Task: estimate the r2SCAN result for ordered Cs0.875Li0.125Sn in Pa-3, no. 205.
Answer: computed band gap 1.44 eV

Q: What does r2SCAN+rVV10 give for InVTe3 in P21/m, no. 11?
A: The density is 5.95 g/cm³, the energy above competing phases is 90 meV/atom, the cohesive energy is 3.43 eV/atom and the states at Fermi level is 0.14 per eV per atom.

Q: What does r2SCAN give for Y12Fe5Pb in Immm, no. 71 (remark: the magnetic order is undecided)?
A: The net moment is 0.00 μB per atom.

Task: estimate the r2SCAN+rVV10 result for Sc2SnO5 in P21/c (no spin).
Answer: volume 11.9 Å³ per atom

Experimentally, MnSe (F-43m) has a band gap of 3.4 eV (film).
Task: estimate the HSE06 result for zinc-blende MnSe in F-43m.
Answer: computed least direct gap 3.26 eV

Task: estimate the r2SCAN result for Ru2IrO5 in Pm, no. 6 (remark: the magnetic order is undecided).
Answer: net moment 0.01 μB per atom

Task: estimate the r2SCAN+U result for ZnFeInO4 in P4/mmm, no. 123.
Answer: density 5.04 g/cm³ and energy above competing phases 232 meV/atom

Q: What does r2SCAN+rVV10 give for Au2HfS3 in P1?
A: The energy of formation is -0.89 eV per atom.

Q: What does r2SCAN+rVV10 give for Ti2Au5As2 in C2/m?
A: The energy of formation is -0.20 eV per atom.

Q: What does HSE06 give for ZnGaAsS in R3m, no. 160?
A: The volume is 21.6 Å³ per atom.

Q: What does r2SCAN+U give for YNiNbO5 in P-1?
A: The energy of formation is -2.91 eV per atom.

Q: What does r2SCAN give for Ti2Mn3Sb in P-3m1?
A: The energy above competing phases is 75 meV/atom and the states at Fermi level is 0.68 per eV per atom.